First-principles data

formula, symmetry, case, method, remark, result, lab value
Pd₆Si, "P4/mmm, no. 123", at a pressure of 2 GPa, DFT-LDA, -, volume 14 Å3/atom, -
ZrCrP, "Pnma, no. 62", -, MACE-MPA-0 (machine-learned potential), -, bulk modulus B0 151 GPa, -
FeTi₂Si₂, "P4/mbm, no. 127", "(100) biaxial strain, ε = +1%", r²SCAN, -, magnetization M 0.4 μB per atom, -
FeSi2, Cmce, +3% biaxial strain in the (100) plane, r²SCAN, -, volume 13 Å3/atom, unstrained FeSi2 (Cmce): volume 12.54 Å³/atom (diffraction)
Rb4BeAsP, Cm, -, r²SCAN, -, energy relative to the R3m ordering -0.520 meV atom⁻¹, -
1T-TiS₂, -, -, rSCAN, doubtful: it includes the strain energy of another functional's geometry, ΔEf -1.5 eV per atom, formation enthalpy -400.8 kJ/mol (298.15 K)
CoNi₅, "P2/m, no. 10", "(100) biaxial strain, ε = +1%", MEAM (force field), -, volume 11 Å3/atom, -
Y₆C₂N, "C2/m, no. 12", "+3% (010) biaxial strain, out-of-plane dimension fixed", SevenNet-l3i5 (machine-learned potential), -, elastic strain energy 19.38 meV atom⁻¹; average of the two in-plane principal stresses (tension taken as positive) 4.287 GPa, -
Al₆Se₃S₂, "R3̄m, no. 166", cell parameters taken from In₆Se₃S₂, DFT-LDA, -, density of electronic states g(E) within roughly 0.4 eV on either side of the Fermi level 0.195 states/eV per atom, -
Cs₂TlCrF₆, "Fm3̄m, no. 225", -, MS-B86bl, -, volume 21 Å3/atom, -
Pb₂SnNbO₆, "P4/mmm, no. 123", -, rSCAN, -, density of electronic states g(E) within roughly 0.2 eV on either side of the Fermi level 0.429 states/eV per atom, -
NaScTe₂, "P6₃/mmc, no. 194", -, mTASK, -, hole effective mass mh* harmonically averaged over directions 0.330 m_e, -
Na₂AlVO₄, "P2/m, no. 10", -, MACE-MPA-0 (machine-learned potential), not the ground state, volume 11 Å3/atom, -
MgRuIn, "Amm2, no. 38", -, r2SCAN+D3(BJ), -, volume 17 Å3/atom, -
ZnHg2SSe2, P3m1, -, MS-PBEl, -, ΔEf -0.1 eV per atom, -
SrCaAu₂In₈, "Pmm2, no. 25", -, PET-OMat-S (machine-learned potential), -, bulk modulus B0 38 GPa, -
C4H6Cl10Si4, P-1, -, r2SCAN+D3(BJ), -, lowest zone-centre optic mode frequency (negative when imaginary) 35.60 cm^-1, -
Ru₆Co₆CuNi₃, "Fmm2, no. 42", -, DFT-LDA, -, magnetization M 0.6 μB per atom, -
USn₃, "P4/mmm, no. 123", "(110) biaxial strain, ε = +3%", GGA-PBEsol, -, magnetization M 0.0 μB per atom, -
NbSiC₂, "R3m, no. 160", -, vdW-DF-cx, -, calculated electronic band gap 0.0 eV, -
LaPd₃Ni₂, "P6/mmm, no. 191", -, N12, -, calculated electronic band gap 0.0 eV, -
AlGa₃PAs₂Sb, "P1, no. 1", -, HSE12s, -, calculated Eg^dir 1.452 eV, -
Sc₂C, "P3̄m1, no. 164", -, PET-OMat-S (machine-learned potential), -, ΔEf -0.5 eV per atom, -
Pb2Zn2S3Te, Amm2, -, AM05, -, ΔEf -0.4 eV per atom, -
Hf3NbC3N, Amm2, -, r²SCAN, -, density of electronic states g(E) within roughly 0.2 eV on either side of the Fermi level 0.257 states/eV per atom, -
Sn₂Ge₂SSeTe₂, "R3m, no. 160", -, GGA-PBEsol, -, theoretical density 6.105 g/cm3; average nearest-neighbor distance ⟨dNN⟩ 2.857 Å; cell parameter a 4.149 Å; cell length c 41.00 Å; mean bond length between the Ge site and its 6 nearest neighbours 2.884 Å, -
CH₇F₅N₆O₂S, "P1̄, no. 2", -, rVV10, without LO-TO splitting, highest optical phonon frequency at Γ 3549 cm^-1, -
Cu₄Co₃IrTe₈, "R3̄m, no. 166", -, SevenNet-l3i5 (machine-learned potential), -, VRH shear modulus G 19.14 GPa; Hill-averaged Young's modulus 52.59 GPa; elastic constant C11 79.20 GPa; elastic constant C12 40.82 GPa; elastic constant C13 66.90 GPa; elastic constant C33 205.3 GPa, -
Y₆Al₃O₂, "I4/mmm, no. 139", cell parameters taken from Y₆In₃O₂, AM05, -, density of electronic states g(E) within roughly 0.4 eV on either side of the Fermi level 0.639 states/eV per atom, -
Al₂TiN₃, "Cmmm, no. 65", -, r²SCAN, -, bulk modulus B0 276 GPa, -
NiGeS₃, "P3̄1m, no. 162", -, DFT-LDA, -, largest local magnetic moment (spin contribution) 0.000 μB, -
Sc₆In₂CN, "P4/mmm, no. 123", -, r²SCAN, -, volume 18 Å3/atom, -